Computed values

compound & symmetry & case & method & remark & theoretical band gap [eV] & expt. \\
\hline
zinc selenide & P6₃mc & at the lattice parameters of ZnS & PBE & - & 1.82 & unstrained ZnSe (F-43m): band gap = 2.67 eV (300 K, direct) \\
PdPtNi2O4 & C2/m & +2.4% biaxial strain in the (100) plane & PBE & - & 0.00 & - \\
Ni₄GeSi₃ & R3 & +1.5% biaxial strain parallel to (101̄0) & LDA & - & 0.00 & - \\
Y₂Te₂Se & - & nanosheet & PBE & - & 1.00 & - \\
magnesium sulfide & P6₃mc & -3% biaxial strain parallel to (0001) & PBEsol & - & 3.34 & - \\
CdHgTe₂ & R3m & - & HSE06 & - & 0.45 & - \\
gallium(III) telluride & - & nanosheet & PBE & - & 0.00 & - \\
Sr₂H₂ClBr & P4mm & under 16 GPa pressure & GW (G0W0 from LDA) & - & 4.68 & - \\
AuGaF₄ & Cmmm & - & HSE06@PBE & doubtful: the step to a band edge, which was taken from another method's bands, may not hold here & 1.40 & - \\
CoRu2 & P-3m1 & - & r2SCAN & - & 0.00 & - \\
GaAl₃O₆ & Pm & (001) plane strained biaxially by +2.4%, remaining dimensions unchanged & HSE06@PBE & - & 4.62 & GaAl3O6 (alloy, R-3c): band gap = 7.88 eV (film, XPS energy-loss onset) \\
InGa₂AlS₆ & R3 & - & GW (G0W0 from PBE) & - & 2.10 & - \\
cubic perovskite barium ruthenate & Pm3̄m & uniaxial strain ε = +2% along [111] & HSE06 & - & 0.00 & - \\
Ag₄FCl₃ & P4/mmm & - & PW91 & - & 0.62 & - \\
Ga₂TeSe & - & nanosheet & HSE06 & - & 2.09 & - \\
W₄Se₇Te & Pm & -0.8% biaxial strain parallel to (001) & HSE06@PBE & - & 1.37 & - \\
SnGe & P6₃mc & - & PBE0 & - & 0.27 & - \\
MgZn₅O₆ & R3 & +1.5% biaxial strain parallel to (101̄0) & PBEsol & - & 1.00 & - \\
Sc₂GeTiO₇ & Cm & - & HSEsol & - & 5.91 & - \\
Zn2SeTe & P3m1 & - & HSE06@PBE & - & 1.39 & ZnSe0.5Te0.5 (alloy, F-43m): band gap = 2.12 eV \\
Na₃BrI₂ & P3̄m1 & +3% biaxial strain parallel to (0001) & GW (G0W0 from PBE) & - & 5.36 & - \\
yttrium orthoaluminate & R3̄c & - & GW (G0W0 from PBEsol) & - & 7.24 & - \\
BaSrGa₈ & C2/m & - & SCAN & - & 0.00 & - \\
CdI2-type hafnium disulfide & - & - & GW (G0W0 from LDA) & - & 1.87 & band gap = 1.9 eV \\
GeSi4 & C2/m & +2% uniaxial strain along [010] & PBE & - & 0.42 & Si0.8Ge0.2 (alloy, amorphous): optical gap = 1.62 eV (film, hydrogenated (a-Si1-xGex:H), glow discharge) \\
corundum-type gallium oxide & - & +4.5% [0001]/[11̄00] shear strain & PBE+D3(BJ) & - & 2.65 & unstrained Ga2O3 (α, corundum, R-3c): band gap = 5.1 eV \\
In₄Se₃S & P3m1 & - & PBE+D3(BJ) & - & 0.35 & - \\
La2InGaO6 & R3 & - & HSE06 & - & 4.83 & - \\
Sn₄S₂TeSe & Pm & under 3 GPa pressure & HSE06 & - & 0.47 & - \\
CeBiSe₂Cl₂ & P4mm & - & LDA (VWN) & - & 0.00 & - \\
Hf2Zr3TiN6 & Cm & - & PBEsol & - & 0.00 & - \\
Ba₂TiSnO₆ & Fm3̄m & under 6 GPa pressure & PBE0 & - & 5.50 & - \\